First-principles data

SevenNet-0 (machine-learned potential) run on ordered CdS0.8Te0.2 [R3m, No. 160], +0.75% uniaxial strain along [0001] finished: average volume per atom = 28 A^3/atom
MACE-MPA-0 (machine-learned potential) run on ScLa2InO6 [R3, No. 146] finished: average volume per atom = 14 A^3/atom
PBE run on TaVO5 [C2/m, No. 12] finished: average volume per atom = 16 A^3/atom; vs observed: TaVO5 (Pnma): volume 16.19 Å³/atom (diffraction)
PBEsol run on ordered Sn0.5Ge0.5O2 [Cmmm, No. 65] finished: average volume per atom = 11 A^3/atom
PET-MAD-S 1.6 (machine-learned potential) run on Cu5ZnP2BiAs [Amm2, No. 38] finished: average volume per atom = 16 A^3/atom
PBEsol run on In3Te2S [I4/mmm, No. 139], at 3 GPa finished: average volume per atom = 26 A^3/atom
MACE-MPA-0 (machine-learned potential) run on ordered In0.5Ga0.5N [Pna21, No. 33] finished: average volume per atom = 14 A^3/atom
PET-OMat-S (machine-learned potential) run on PdCrO2 [C2/m, No. 12], -1.5% biaxial strain in the (001) plane finished: average volume per atom = 12 A^3/atom
r²SCAN run on zinc silicon phosphide (ZnSiP2) [Fdd2, No. 43] finished: average volume per atom = 19 A^3/atom
LDA run on wurtzite cadmium sulfide [P63mc, No. 186] finished: average volume per atom = 24 A^3/atom; vs observed: volume 25.12 Å³/atom (diffraction)
PET-MAD-S 1.6 (machine-learned potential) run on In2Al5As7 [I-4m2, No. 119], -3% biaxial strain in the (110) plane finished: average volume per atom = 24 A^3/atom
PET-OMAD-S (machine-learned potential) run on PtCu5Al2 [R-3m, No. 166], at 4 GPa finished: average volume per atom = 12 A^3/atom
PBE run on NiPb3P4 [I-42m, No. 121], at 4 GPa finished: average volume per atom = 24 A^3/atom
optB88-vdW run on ordered In0.5Al0.5N [R-3m, No. 166], -0.5% biaxial strain in the (0001) plane finished: average volume per atom = 11 A^3/atom
PET-OMat-S (machine-learned potential) run on T′-phase praseodymium cuprate, at 7.5 GPa finished: average volume per atom = 13 A^3/atom; vs observed: Pr2CuO4 (I4/mmm) at ambient pressure: volume 13.69 Å³/atom (diffraction)
PBEsol run on Ge2SiN4 [Cc], -1% uniaxial strain along [010] finished: average volume per atom = 11 A^3/atom
PBEsol run on RuFe6 [C2/m, No. 12] finished: average volume per atom = 11 A^3/atom
r²SCAN run on rock-salt gallium nitride finished: average volume per atom = 9 A^3/atom; vs observed: GaN (P63mc): volume 11.52 Å³/atom (diffraction)
PBEsol run on TiPdAgAl [F-43m, No. 216] finished: average volume per atom = 15 A^3/atom
PET-OMat-S (machine-learned potential) run on MnFeCo2Ni4 [Pmm2, No. 25] finished: average volume per atom = 11 A^3/atom
PBE run on BaZrSb6 [C2/m, No. 12], -2.4% biaxial strain in the (001) plane finished: average volume per atom = 32 A^3/atom
r²SCAN run on WMoP3As [Cm] finished: average volume per atom = 15 A^3/atom
PBEsol run on Bi3Sb5 [R3m], +1.5% biaxial strain in the (0001) plane finished: average volume per atom = 32 A^3/atom
PET-OMat-S+D3(BJ) (machine-learned potential) run on PbBi6Se10 [R-3m] finished: average volume per atom = 28 A^3/atom
PBEsol run on Ta2F [Fmmm] finished: average volume per atom = 16 A^3/atom
PBEsol+U run on RuVO4 [Cmmm, No. 65], +1% biaxial strain in the (001) plane finished: average volume per atom = 10 A^3/atom
PBE run on rock-salt hafnium nitride, -3% uniaxial strain along [001] finished: average volume per atom = 11 A^3/atom; vs observed: unstrained HfN (Fm-3m): volume 11.53 Å³/atom (diffraction)
MACE-MPA-0 (machine-learned potential) run on B2 IrAl [Pm-3m, No. 221], -2% uniaxial strain along [111] finished: average volume per atom = 14 A^3/atom
LDA run on 6R-calcium disilicide [R-3m, No. 166] finished: average volume per atom = 21 A^3/atom; vs observed: CaSi2 (P-3m1): volume 22.25 Å³/atom (diffraction)
PBEsol run on ordered GaAs0.75Sb0.25 [R3m, No. 160], -2.4% biaxial strain in the (0001) plane finished: average volume per atom = 23 A^3/atom
SevenNet-0 (machine-learned potential) run on CrMnO4 [Cmmm, No. 65] finished: average volume per atom = 10 A^3/atom; vs observed: CrMnO4 (Cmcm): volume 12.84 Å³/atom (298 K, diffraction)
PET-OMAD-S (machine-learned potential) run on In4GaBAs6 [Cm, No. 8] finished: average volume per atom = 25 A^3/atom